## PdZn5(110) slab (Amm2), 4.6 Å slab
rev-vdW-DF2 results
remark: doubtful
density of states N(E) averaged over approximately E_F ± 0.2 eV: 0.364 states/eV per atom

## Pt2Ni5 (I4/mmm), (101) surface, 7.9 Å film
r2SCAN meta-GGA results
net spin moment: 0.66 μB/atom

## TaW2B6 (R-3m)
r2SCAN meta-GGA results
bulk modulus: 317 GPa

## Y2Mg3SiGe (P-1)
r2SCAN meta-GGA results
density: 3.731 g cm⁻³
average nearest-neighbour interatomic distance: 2.741 angstrom
a-axis length: 5.692 angstrom
unit-cell edge length b: 8.223 angstrom
length of lattice vector c: 8.225 angstrom
mean nearest-neighbour distance of Si: 2.477 angstrom

## La2TiIr4Ge3 (P-4m2), neutral native lanthanum interstitial (La_i), calculated in a cell of 30 atoms
TASK results
remark: doubtful: the average over energy may be far from the value at the Fermi level itself, and can even change the other way
density of states N(E) averaged over approximately E_F ± 0.4 eV: 0.485 states/eV per atom

## SrLa3Rh8 (R3m), neutral Rh vacancy (site 4 of 4), 36-atom cell
GAM results
density of states N(E) averaged over approximately E_F ± 0.4 eV: 0.811 states/eV per atom

## Ta6C3N (R3)
HSE06 hybrid DFT results
density of states N(E) averaged over approximately E_F ± 0.4 eV: 0.325 states/eV per atom

## alpha-NaVO3 (C2/c), (110) surface, 13.8 Å film
HISS results
theoretical E_g (direct): 5.326 eV
experimental value: bulk NaVO3 (C2/c): band gap 3.1 eV (powder, 295 K, diffuse reflectance)

## Ag3AuS2 (Ibam), (010) surface, 19.0 Å film
DFT-LDA results
CBM depth below vacuum: 4.18 eV

## Pt4Sn(001) slab (Imma), 14.7 Å slab
r2SCAN meta-GGA results
average nearest-neighbour interatomic distance: 2.721 angstrom
film thickness measured between the outermost atomic centers: 13.09 angstrom
shortest interatomic distance: 2.674 angstrom

## SiCO4 (P1)
WC results
volume: 11.6 Å^3/atom

## Y3MnAl3Si2(10-10) slab (P-62m), 11.8 Å slab
r2SCAN meta-GGA results
remark: not the ground state
work function φ: 2.96 eV